Computed values

r²SCAN predicts that GaBiBa2O6 (No. 166) has a mean atomic volume of 14.7 Å3/atom. r2SCAN+rVV10 gives C13H12N2O2 (P-1) a mean atomic volume of 9.1 Å3/atom. When C13H12N2O2 (P-1) is measured, the volume is 10.06 Å³/atom (298 K, diffraction). r²SCAN gives Cs2RaAm2O7 (I4/mmm) a mean atomic volume of 18.8 Å3/atom. r²SCAN gives TlCr2RhO8 (P-3m1) a mean atomic volume of 15.8 Å3/atom. r²SCAN predicts that Sc2GeN (No. 194) has a mean atomic volume of 15.3 Å3/atom. r²SCAN gives AuLa2 (No. 36) a mean atomic volume of 32.2 Å3/atom. r2SCAN+rVV10 gives C8H18N2O4 (No. 2) a mean atomic volume of 7.7 Å3/atom. As measured, it has a volume of 8.17 Å³/atom (150 K, diffraction). r²SCAN gives Sc2PtAg (P4/mmm) a mean atomic volume of 18.8 Å3/atom.